Calculated properties

- FeSi-type ruthenium monosilicide (P2₁3), +1.6% [110] uniaxial strain: HSE06 theoretical direct band gap 0.846 eV, E(ε) − E(0) 3.417 meV/atom, uniaxial normal stress (compression negative) 5.283 GPa; vs lab value: unstrained RuSi (P213): band gap = 0.26 eV (electrical transport)